Simulation summary

formula; space group; system; theory; result; experiment
InAl3PAs3; Pmm2; -2.4% uniaxial strain along [001]; AK13; theoretical minimum direct energy gap 2.452 eV; -
trigonal Bi₂Sb₄SeTe₈; P3m1, No. 156; under +2.25% shear between [11̄00] and [112̄0]; DFT-LDA; theoretical minimum direct energy gap 0.170 eV; -
WMoS3Se; -; sheet, +2% uniaxial strain in its plane, at right angles to a shortest lattice vector; GFN1-xTB (tight binding); theoretical minimum direct energy gap 1.614 eV; -
delafossite YCuO2; R-3m; +2.4% biaxial strain in the (10-10) plane, other dimensions held; DFT (PBEsol); theoretical minimum direct energy gap 2.699 eV; -
triclinic SbPbF₇; P1̄, No. 2; at a pressure of 1 GPa; DD-RSH-CAM+SOC; theoretical minimum direct energy gap 7.817 eV; -
monoclinic AsS; C2/c, No. 15; at a pressure of 6 GPa; DSH; theoretical minimum direct energy gap 1.860 eV; -
triclinic SiO₂; P1, No. 1; ε_[100] = -1%, uniaxial; B3LYP; theoretical minimum direct energy gap 7.829 eV; unstrained SiO2 (P42/mnm): optical gap 8.75 eV (single crystal, 290 K, optical absorption threshold)
monoclinic C₇H₁₀O₅; P2₁, No. 4; at a pressure of 1 GPa; rVV10; theoretical minimum direct energy gap 4.283 eV; -
rhombohedral KNaSr₂Cl₆; R3, No. 146; -; AM05; theoretical minimum direct energy gap 5.392 eV; -
ScBiO3; Cc; -0.75% uniaxial strain along [001]; HSE06 hybrid DFT; theoretical minimum direct energy gap 3.898 eV; -
tetragonal MgC₂; P4₂/mnm, No. 136; -; DFT (PBEsol); theoretical minimum direct energy gap 2.731 eV; -
γ-GaSe; R3m, No. 160; +2.4% strain along [11̄00], no Poisson relaxation; HSE06+D3; "theoretical minimum direct energy gap 1.629 eV; strain energy per atom 3.735 meV/atom; uniaxial stress (tension positive) 2.173 GPa"; unstrained GaSe (R3m): band gap 2.0 eV